First-principles data

Ta2V3Rh (R-3m); WC; electronic DOS in a window of about ±0.2 eV centered on the Fermi energy 1.104 states/eV per atom
Pb4SSe2Te (P2/m); hybrid DFT (HSE06); computed E_gap 0.63 eV
KCaTa2O6 (Fm-3m); DFT (r2SCAN); ρ 6.988 g cm⁻³; average nearest-neighbor distance 2.164 Å; unit-cell edge length a 7.992 Å; average Ca-site bond length (12 nearest neighbors) 2.826 Å
MoSe2 (C2/m), pressurized to 0.5 GPa; DFT (LDA); V/N 19.5 Å³/atom
Zn2Ge2PAs3 (P1), ε_[100] = +2%, uniaxial; DFT (r2SCAN); maximum first-shell bond length around arsenic 2.540 Å; avg. transverse strain ε_T -0.439 %
HfPd (P4/nmm), (110) biaxial strain, ε_∥ = +3%, ε_⊥ = 0; DFT (LDA); computed E_gap 0.00 eV
NbMo6 (Fmmm); PET-OMAD-S (machine-learned potential) (remark: without LO-TO splitting); highest Γ-point phonon frequency 251 cm^-1
CoFe2Se4 (C2/m); DFT-PBEsol; electronic DOS in a window of about ±0.2 eV centered on the Fermi energy 0.841 states/eV per atom; spin polarization P close to the Fermi level -19.95 %; Voigt–Reuss–Hill shear modulus 55.57 GPa; Young's modulus E in the Hill approximation 139.6 GPa; largest on-site spin moment 1.111 μB; Hill-averaged Poisson ratio 0.256
HoMg2 (Fd-3m); WC; magnetic moment 1.17 μ_B/atom
Ca4H6BrCl (C2/m), +3% uniaxial strain along [010]; DFT (r2SCAN); direction-averaged hole mass m_h (harmonic mean) 0.276 mₑ; strain energy 2.569 meV per atom; uniaxial stress (tension positive) 1.987 GPa
FeCu3 (I4/mmm); LDA+SOC; magnetic moment 0.68 μ_B/atom
Mn7CuO8 (P4/mmm); DFT (r2SCAN) (remark: not the ground state); ρ 5.569 g cm⁻³; average nearest-neighbor distance 2.156 Å; unit-cell edge length a 4.319 Å; unit-cell edge length c 9.210 Å; average Mn-site bond length (6 nearest neighbors) 2.202 Å
CoAl2 (Fddd), constrained to the CoCd2 lattice; DFT (r2SCAN); electronic DOS in a window of about ±0.4 eV centered on the Fermi energy 0.660 states/eV per atom; spin polarization P close to the Fermi level -44.23 %; largest on-site spin moment 1.413 μB
Nb6C5N (P-31m), (0001) biaxial strain, ε = -1.5%; rSCAN; electronic DOS in a window of about ±0.4 eV centered on the Fermi energy 0.419 states/eV per atom
ZnCo2Cr2O8 (P21); PBE+U; magnetic moment 0.61 μ_B/atom
C15 ScNi2; PET-MAD-S 1.6 (machine-learned potential); V/N 13.4 Å³/atom [expt.: volume 13.84 Å³/atom (diffraction)]
Sn3Zn3Se5Te (P4mm); BLYP (remark: doubtful: it includes the strain energy of another functional's geometry); formation energy -0.37 eV per atom
γ′-Co4N, pressurized to 4 GPa; vdW-DF2; V/N 10.9 Å³/atom
IrPtNi3Al5 (P4mm); DFT-PBEsol; formation energy -0.78 eV per atom
PbH4 (I-43m); rev-vdW-DF2 (remark: doubtful); direction-averaged hole mass m_h (harmonic mean) 0.826 mₑ
C24H16 (P21); HSE06+D3(BJ); electron effective mass m* 3.35 mₑ
Th2NAsO (P3m1); hybrid DFT (HSE06); unit-cell edge length a 4.041 Å; unit-cell edge length c 6.969 Å; ρ 9.585 g cm⁻³; average nearest-neighbor distance 2.498 Å
hcp Ru (P63/mmc), (0001) biaxial strain, ε = -0.8%; GFN1-xTB (tight binding); V/N 13.9 Å³/atom [expt.: unstrained Ru (P63/mmc): volume 13.55 Å³/atom (diffraction)]
Sc2Cu (I4/mmm); PET-OMat-S (machine-learned potential); formation energy -0.15 eV per atom